Simulation summary

| formula | symmetry | case | functional | remark | theoretical Eg (direct) [eV] | lab value |
|---|---|---|---|---|---|---|
| KAuF4 (potassium tetrafluoroaurate(III)) | No. 140 | - | PW91 | - | 2.340 | - |
| SnPtSe4 | - | sheet, +1.5% biaxial strain in its plane | optB88-vdW | - | 1.207 | - |
| h-BN | P63/mmc | at 2 GPa | GW (G₀W₀@PBE) | - | 4.675 | BN (hexagonal (layered), P63/mmc): smallest direct gap = 6.42 eV (film, 300 K, photocurrent excitation spectroscopy) |
| GeSi3 | No. 26 | shear strain of +4.5% between the [001] and [100] directions | DFT-HSE06 | - | 0.919 | - |
| SnPbSeTe | P21/m | - | DFT-HSE06 | doubtful: the step to a band edge, which was taken from another method's bands, may not hold here | 0.315 | - |
| ZrNBr | Pmmn | -0.8% biaxial strain in the (001) plane | PBE+D3(BJ) | - | 1.886 | - |
| Al3P2As | No. 156 | ε_biax = -2.4% in the (0001) plane | GW (G₀W₀@LDA) | - | 2.935 | - |
| MoSeTe | No. 187 | (0001) in-plane biaxial strain of +2.4%, no out-of-plane cell relaxation | DFT-PBEsol | - | 0.383 | - |